DFT results

According to Boltzmann equation in r²SCAN+rVV10, SrBi2O4 in C2/m, no. 12 has a relative coherence contribution to the lattice thermal conductivity at room temperature (BTE, r2SCAN) of 12.57 %, a ratio of largest to smallest principal lattice thermal conductivity at room temperature from the phonon Boltzmann equation at the r²SCAN level of 5.51, a κ_lat along the lowest-conductivity axis (T = 300 K, r2SCAN+rVV10) of 0.90 W/(m K), a mean phonon Γ/ω (r2SCAN+vdW, 300 K) of 4.3 % and an average lattice thermal conductivity at room temperature from the Boltzmann transport equation with r2SCAN of 2.48 W/(m K). At the isotropic Eliashberg theory in r²SCAN level, Sc3Ni2Al4 in P-6, no. 174 shows an isotropic Eliashberg T_c of 0.0 K. At the r2SCAN meta-GGA level, LaPdSi2 in Cmcm, no. 63 shows an intrinsic London penetration depth from r²SCAN, with any correction for spin-orbit coupling of 53 nm, a clean-limit coherence length (r2SCAN, with any SOC correction) of 1098 nm, a λ⟨ω²⟩ (r2SCAN, with any SOC correction) of 224 meV² and an Allen–Dynes logarithmic average frequency of 17.7 meV. At the r²SCAN+rVV10 level, the (100) surface of TlIn5S6 in P21/m (remark: perhaps lowered by a distortion) shows a γ_surf of 0.50 J/m². At the the Bethe-Salpeter equation for an X-ray absorption spectrum (on r²SCAN's bands) level, Pr3O4Br in Cmcm, no. 63 (remark: at one of O's 3 sites) shows an O K-edge XANES first-peak cross section (BSE) of 2.51 Mb. According to r2SCAN meta-GGA, TlZnAsO4 in P2_1, no. 4 has a crystallographic density D_x of 6.02 g/cm³, a formation energy with respect to competing phases of -31 meV per atom and a cohesive energy of 3.97 eV atom⁻¹. According to AMSET without the carriers' screening of phonons (r²SCAN's bands fitted to HSE06's, with spin-orbit coupling), Ga4SnSb2Se in I-42m, no. 121 has a ratio of POP to total scattering rate for holes in the pristine crystal at room temperature of 85 %, a best-to-worst-axis S²σ ratio at room temperature from AMSET, at the hole concentration that maximises the best-axis S²σ of 1.1, a doping-optimised p-type AMSET power factor along the most favourable axis at room temperature of 18.2 μW/(cm K²), an AMSET electrical conductivity at room temperature for a hole concentration of 10¹⁹ cm⁻³ of 251 S/cm and a μ_h (p = 10¹⁹ cm⁻³, 300 K, AMSET) of 156 cm² V⁻¹ s⁻¹. According to r2SCAN meta-GGA, SrSb3 in C2/m has a volume of 33.0 Å^3/atom. According to r²SCAN+rVV10, Li2SnSe3 (101) in Cc, no. 9 has a γ_surf of 0.54 J/m². At the the study of doping limits (r²SCAN, against HSE06's band edges) level, Zn2Ge3O8 in P4_332, no. 212 shows an E_pin(p-type) − E_VBM of 2.30 eV. At the r²SCAN+rVV10 level, the (100) surface of La3As2O in Pnma shows a γ_surf of 1.08 J/m². At the the Bethe-Salpeter equation for an X-ray absorption spectrum (on r²SCAN's bands) level, ordered In0.5Al0.5N in Pna2_1, no. 33 (remark: at one of N's 2 sites) shows a N K-edge XANES first-peak cross section (BSE) of 1.85 Mb. According to r2SCAN meta-GGA, Sr4In3Ge in Amm2, no. 38 has a ΔH_f of -0.61 eV atom⁻¹. At the OFR2 level, β-cobalt metal shows a volume of 10.5 Å^3/atom. Measurements on it find a volume of 11.13 Å³/atom (diffraction). According to r2SCAN meta-GGA, Sc4SiN3 (20-21) in P6_3/mmc, no. 194 has a γ_surf of 1.85 J/m². At the r²SCAN+rVV10 level, Ca2LaIr (010) in Cmcm, no. 63 shows an E_vac − E_F of 2.92 eV.